Ni2GeS4 (Fd-3m, cubic), biaxial ε∥ = +3%, (001) plane by r2SCAN+SOC → computed band gap 0.00 eV
C5FeS5 (C2/c, monoclinic) by r2SCAN+rVV10 → hole mass (harmonic mean over directions) 2.010 m_e
SrCu2O2 (I41/amd), +1.5% uniaxial strain along [110] by DFT-HSE06 → mean transverse strain -0.439 %
SiGe (R3m, rhombohedral) by DFT-HSE06 → energy relative to the P4322 order 1.234 meV/atom
Cd4SnSe5 (I4/mmm) by DFT-PBEsol → energy of formation -0.46 eV/atom
Ta2FeKO6 (Fm-3m, cubic) by DFT-PBEsol (remark: not the ground state) → net moment 0.34 μB/atom
Bi2S2Se (R-3m, rhombohedral) by LDA (VWN) → mean electron mass 0.16 m_e
C18H16N2O4 (P-1, triclinic) by HSE06+D3 → computed band gap 3.52 eV
MnSc4CuSe8 (R3m, rhombohedral) by DFT-HSE06 → density of states within about 0.4 eV of the Fermi level 0.140 states/eV per atom, spin polarisation near the Fermi level 94.38 %, largest spin moment on one atom 4.390 μB
SbSe2 (C2/m), -1% biaxial strain in the (001) plane by HSE06+D3 → strain normal to the (001) plane 1.373 %
Sr4Te3 (R-3m, rhombohedral), [1-100] axis strained by -2.4%, remaining dimensions unchanged by DFT-PBEsol → energy relative to the unstrained cell 3.314 meV/atom, uniaxial stress, positive in tension -1.129 GPa
NiAs-type NbS, +1.5% uniaxial strain parallel to [1-100] by DFT-r2SCAN → volume 15.7 Å³/atom; vs expt.: unstrained NbS (P63/mmc): volume 15.42 Å³/atom (diffraction)
Rb2SrCdP2 (P-4m2) by DFT-HSE06 → energy of formation -0.60 eV/atom
wolframite-type InVO4 (P2/c), +2% biaxial strain in the (100) plane, other dimensions held by optB88-vdW → mean electron mass 1.82 m_e
CuScTe2 (P-4m2) by rev-vdW-DF2 → volume 29.1 Å³/atom
C2Cl16Si6 (P-1), at 1.5 GPa by r2SCAN+D3(BJ)-ATM → mean electron mass 1.13 m_e